First-principles data

When Pb5TlNi6Zr6 (space group C222, orthorhombic) is calculated with r2SCAN meta-GGA, the magnetic moment is 0.00 Bohr magnetons per atom.

When AgCaTeF (space group P4/nmm, tetragonal) is calculated with r²SCAN+rVV10, the formation energy is -2.09 eV atom⁻¹.

In the lab, Si3N4 (amorphous) shows an electron mass of 0.5 m_e (film, approximate value). We ran r2SCAN meta-GGA on beta-Si3N4 (space group P63/m) and found that its DOS effective mass of electrons mde is 0.77 m0, its lightest principal electron mass is 0.22 m0, its largest principal value of the conduction-band effective mass tensor is 1.48 m0, its CB to CB+1 separation ΔE at the CBM k-point is 0.25 eV, its density of states effective mass of holes mdh is 1.76 m0 and its hole effective mass in the lightest direction is 0.91 m0.

Measurements on BeLiN (P21/c) find a volume of 8.58 Å³/atom (diffraction). We ran r²SCAN+rVV10 on BeLiN (space group P63/mmc, hexagonal) and found that its volume is 7.7 Å³ per atom.